1. monoclinic intermetallic Co2Pt3Pd2 in C2/m, monoclinic, spins ferromagnetic: optB88-vdW net moment 0.77 μB/atom
2. tetragonal intermetallic Sc3Co2Ga in P4/mmm, tetragonal, spins alternating (100) planes: DFT (PBEsol) net moment 0.00 μB/atom
3. TmMn2Sn2 in I4/mmm: DFT (r2SCAN) net moment 1.88 μB/atom
4. MnNb2O6 in P42/mnm, on the lattice of CuNb2O6: DFT (r2SCAN) net moment 0.56 μB/atom
5. trigonal vanadium molybdenum oxide (VMo2O8) in P-3m1, trigonal: rev-vdW-DF2 net moment 0.09 μB/atom
6. tetragonal intermetallic Fe4Ir2GaSn in P-4m2, tetragonal, on the lattice of Fe4Ir2GaGe: vdW-DF-cx net moment 1.22 μB/atom
7. rhombohedral cobalt manganese vanadium oxide (CoMn2VO6) in R3, rhombohedral: DFT (r2SCAN) net moment 0.20 μB/atom
8. NpPt2Ge2 in I4/mmm: DFT (LDA) (remark: not the ground state) net moment 0.79 μB/atom
9. SiMnSe4 in C2/m, +0.5% biaxial strain in the (100) plane: rVV10 net moment 0.46 μB/atom
10. orthorhombic intermetallic Cd5MnPt6 in Immm, orthorhombic: HSE12 net moment 0.40 μB/atom
11. rhombohedral intermetallic MnRh2Al4 in R-3m, rhombohedral: DFT (PBEsol) net moment 0.43 μB/atom
12. orthorhombic Ga2CrTeO8 in Cmmm, orthorhombic, -1.2% biaxial strain in the (001) plane: DFT (PBEsol) net moment 0.17 μB/atom
13. monoclinic C10H24N2NiO6 in C2, monoclinic, at 2 GPa: r²SCAN+rVV10 net moment 0.05 μB/atom
14. Na3CrBr6 in P-31c: DFT (r2SCAN) net moment 0.30 μB/atom
15. tetragonal intermetallic MnFe2Sn in P4/mmm, tetragonal, on the lattice of MnFe2Al: DFT (PBEsol) (remark: doubtful) net moment 0.22 μB/atom; vs expt.: unstrained MnFe2Sn (P63/mmc): saturation moment per atom = 1.468 μB (polycrystal, 10 K)
16. Sc5CoGa4 in P4/mmm, -3% biaxial strain in the (001) plane: vdW-DF2 net moment 0.06 μB/atom
17. Ba2ReNiO6 in Fm-3m, on the lattice of Ba2UNiO6: DFT (r2SCAN) net moment 0.29 μB/atom; vs expt.: unstrained Ba2ReNiO6 (Fm-3m): saturation moment per atom = 0.1 μB
18. Co4Ni in Immm, -1% biaxial strain in the (100) plane: vdW-DF-cx net moment 1.38 μB/atom
19. hexagonal intermetallic Y3FeMg5 in P-62m, hexagonal, on the lattice of Y3FeIn5: HISS net moment 0.31 μB/atom
20. orthorhombic intermetallic Pt3Ni3Cd2 in Pmmm, orthorhombic: DFT (LDA) net moment 0.22 μB/atom
21. Sr2FeTaO6 in P4/mmm, +3% biaxial strain in the (001) plane, other dimensions held: N12-SX net moment 0.50 μB/atom
22. orthorhombic intermetallic CoRhPt4 in Cmmm, orthorhombic: TM net moment 0.54 μB/atom
23. CaCrCoC2 in I-4m2: DFT (PBEsol) net moment 0.12 μB/atom
24. orthorhombic vanadium selenide (VSe) in Cmcm, orthorhombic: SCAN net moment 0.00 μB/atom